Formula  Symmetry  System  Method  Remark  net magnetic moment μ [Bohr magnetons per atom]  experiment
RhNiCuSn  F-43m  on the lattice of RhNiCuGa  DFT (LDA)  doubtful  0.00  -
Na2CoO2  R-3m, rhombohedral  -  PBEsol+SOC  -  0.68  -
Sc6CuP2  P-62m, hexagonal  -  r²SCAN+D3(BJ)-ATM  -  0.60  -
BaCoAsO6  P312, trigonal  at the lattice parameters of BaRhAsO6  r²SCAN+rVV10  -  0.22  -
TaTi2MoP4  Pmm2, orthorhombic  -  DFT-HSE06  -  0.13  -
RbFeSe2  C2/c, monoclinic  +1.6% (010) biaxial strain  PBEsol+SOC  -  0.00  -
BaRhSiO6  P312, trigonal  -  PBEsol+SOC  -  0.13  -
NbCo5  Cmmm, orthorhombic  at the lattice parameters of NbIr5  DFT-HSE06  doubtful: the cell isn't fully relaxed  1.57  -
Co3AgC  Pm-3m  -  TASK  -  0.94  -
Co5Ir  C2/m  -  vdW-DF-cx  -  1.28  -
NbVIr2O8  Immm, orthorhombic  -  PBEsol+U  -  0.08  -
Ni2Co3Pd  P-6m2, hexagonal  -  HISS  doubtful: the run may have ended in a false, metastable or unconverged electronic or spin state  1.33  -
SnFe3Ge2  P6/mmm, hexagonal  -1.5% strain applied along the [11-20] axis  DFT-r2SCAN  -  1.09  -
L10 NiFe  -  -  TPSS  -  1.63  Fe0.5Ni0.5 (alloy, Fm-3m): saturation moment per atom = 1.65 μB (magnetisation)
ScIrCo4  F-43m, cubic  -  DFT-PBEsol  -  1.08  -
LiRuBr4  I-4, tetragonal  -  PBEsol+SOC  doubtful: a missing or small moment may come from starting with too little spin, or none  0.17  -
FePt2Ni  P4/mmm  -  DFT-PBEsol  -  1.15  -
Mn2AsPSe8  P-1  -  rVV10  -  0.38  -
W2VS5Te  Cm, monoclinic  -  DFT (LDA)  -  0.00  -
Na2LiCe3S6  C2/m, monoclinic  -  DFT-r2SCAN  -  0.25  -
LuScTi4Co6  I4/mmm, tetragonal  at p = 5 GPa  DFT-r2SCAN  -  0.35  -
Co2MnNiB2  Fmm2  +2.25% shear strain between [001] and [100]  r²SCAN+rVV10  -  1.08  -
SrFe2O6  P-31m, trigonal  at the lattice parameters of SrRu2O6  OFR2  -  0.67  -
AgNi2AlO4  I-42m, tetragonal  -  LDA+U  -  0.50  -
NiN  F-43m  on the lattice of MnN  DFT-r2SCAN  -  0.00  -
Cd2HgMnS4  R3m, rhombohedral  -  rev-vdW-DF2  not the ground state  0.62  -
ZrVN2  Pmma  -  WC  -  0.14  -
MnMo3S8  R-3m, rhombohedral  -  rVV10  -  0.16  -
Fr2MoCuI6  Fm-3m, cubic  at p = 0.5 GPa  PBE0  not the ground state  0.30  -
Ba3RhO6  C2/m, monoclinic  -  DFT-HSE06  not the ground state  0.30  -
ReAgF6  R-3, rhombohedral  -  DFT-r2SCAN  -  0.25  -
AgFe2IO6  R3, rhombohedral  -  vdW-DF2  -  0.00  -